First-principles data

formula  symmetry  case  functional  remark  enthalpy of formation [eV per atom]  experimental value
intermetallic Nb₆CoRh  P-4m2  2/2 SL  DFT-PBEsol  -  -0.17  -
Ta4Pt4SiGe3  Pm  -  BEEF-vdW  doubtful: it includes the strain energy of another functional's geometry  -0.43  -
intermetallic PtAlIn  P4/nmm  1/1 SL  SevenNet-l3i5 (machine-learned potential)  -  -0.72  -
CoNiPdInSb  Pmm2  1/1 SL  PET-OMat-S (machine-learned potential)  -  -0.16  -
indium sulfide (In₂S)  R-3m  -  hybrid DFT (HSE06)  -  -0.30  -
intermetallic IrCo₄Ni  C2  -  DFT-PBEsol  -  0.03  -
BaSrMg₂Co₂Ga₄  P4/mmm  1/1 SL  WC  doubtful: it includes the strain energy of another functional's geometry  -0.30  -
silver aluminum gallium oxide (Ag₂AlGaO₄)  P-3m1  1/1 SL  DFT-PBEsol  -  -1.65  -
MgTiO3  Cmcm  -  SCAN  doubtful: it includes the strain energy of another functional's geometry  -3.19  MgTiO3 (geikielite, rhombohedral, R-3): formation enthalpy -1573 kJ/mol (298 K)
intermetallic V₂FeRu  Pmmm  3/3 SL  DFT-PBEsol  -  -0.19  -
titanium vanadium boride (TiVB₂)  C2/m  4/4 SL  PET-OMAD-S (machine-learned potential)  -  -0.88  -
A15 Mo₃Ga  -  -  OFR2  doubtful: it includes the strain energy of another functional's geometry  -0.18  formation enthalpy -66.4 kJ/mol (powder, high-temperature direct synthesis calorimetry)
LiPdAu  Imma  1 + 1 superlattice  DFT (LDA)  doubtful: it includes the strain energy of another functional's geometry  -0.27  -
Ti4Co  I4/m  -  SCAN  doubtful: it includes the strain energy of another functional's geometry  -0.14  -
YGaSiGe  P4/mmm  1/1 SL  SevenNet-0 (machine-learned potential)  -  -0.43  -
intermetallic SrNiCuAu  Pm  1/1 SL  DFT (r2SCAN)  -  -0.23  -
nickel platinum germanide (NiPtGe₄)  P2₁2₁2  2/2 SL  DFT (LDA)  doubtful: it includes the strain energy of another functional's geometry  -0.29  -
ordered Pd₃Al₀.₅In₀.₅  R-3m  2/2 SL  DFT (LDA)  doubtful: it includes the strain energy of another functional's geometry  -0.52  -
intermetallic HfPd₂Cu  P4/mmm  -  TM  -  -0.47  -
iridium ruthenium oxide (IrRuO₄)  P2₁/c  1/1 SL  MS-PBEl  doubtful: it includes the strain energy of another functional's geometry  -0.68  -
Sc3InSe3S3  R3  2 + 2 superlattice  DFT-PBEsol  -  -1.45  -
ordered Ta₀.₅Nb₀.₅N  Pmma  1/1 SL  RPA@r²SCAN  -  -1.20  -
Y2Fe2In  Cmmm  -  DFT (r2SCAN)  -  -0.02  -
intermetallic Cd₂HfAlPd₄  P4/mmm  1/1 SL  DFT (r2SCAN)  -  -0.60  -
SbRh₃  Pm-3m  -  DFT-PBEsol  -  -0.26  -
antiperovskite Sr₃SnO  Pm-3m  -  DFT (r2SCAN)  -  -1.70  -
ordered Sn₀.₅Si₀.₅O₂  Cmmm  -  MACE-MPA-0 (machine-learned potential)  -  -2.18  -
Ti2MoCu  P4/mmm  -  DFT (r2SCAN)  -  -0.13  -
barium silver zinc silicide (BaAg₂ZnSi)  Imm2  -  DFT (r2SCAN)  -  -0.18  -
Ni4GeSi  P4/mmm  -  DFT-PBEsol  -  -0.32  -
LaPdGe₂Si  I4mm  -  SCAN  doubtful: it includes the strain energy of another functional's geometry  -0.78  -
Ag₂SiSSe₂  Cmc2₁  -  mBEEF  doubtful: it includes the strain energy of another functional's geometry  -0.33  -